First-principles data

| Formula | Space group | Method | Remark | Result | observed |
|---|---|---|---|---|---|
| Zn3P2S8 | P-4n2 | HSE | - | calculated direct band gap 3.46 eV; calculated SOC-corrected band gap 3.46 eV | band gap 3.12 eV (optical) |
| CaRbH<sub>2</sub>F | P4/mmm | HSE | - | calculated direct band gap 4.24 eV; calculated SOC-corrected band gap 4.24 eV | - |
| Li<sub>2</sub>CsSbI<sub>6</sub> | R-3 | HSE | - | calculated direct band gap 3.32 eV; calculated SOC-corrected band gap 2.91 eV; calculated direct band gap with SOC 3.00 eV | - |
| Al<sub>2</sub>CuKCl<sub>8</sub> | R-3 | r2SCAN+rVV10 | - | calculated direct band gap 2.98 eV | - |
| CaMgCoF6 | P-31c | HSE | - | calculated direct band gap 5.25 eV | - |
| Zn(BF4)2 | C2/c | HSE | - | calculated direct band gap 8.88 eV; calculated SOC-corrected band gap 8.87 eV | - |
| SnIn<sub>2</sub>SrBr<sub>6</sub> | R3 | HSE | - | calculated direct band gap 3.31 eV; calculated SOC-corrected band gap 3.26 eV; calculated direct band gap with SOC 3.26 eV | - |
| ReFeF<sub>6</sub> | C2/m | HSE | - | calculated direct band gap 3.98 eV | - |
| RhHgLi<sub>2</sub>F<sub>8</sub> | Cmmm | HSE | - | calculated direct band gap 2.03 eV | - |
| Pr2SiO4(CN2) | P-1 | HSE | 4f levels left out | calculated direct band gap 5.13 eV | - |
| C<sub>7</sub>H<sub>7</sub>ClCuN | P2<sub>1</sub>/c | HSE | - | calculated direct band gap 3.41 eV; calculated SOC-corrected band gap 3.36 eV | - |
| ZrMnMgS<sub>4</sub> | Imma | HSE | - | calculated direct band gap 1.03 eV | - |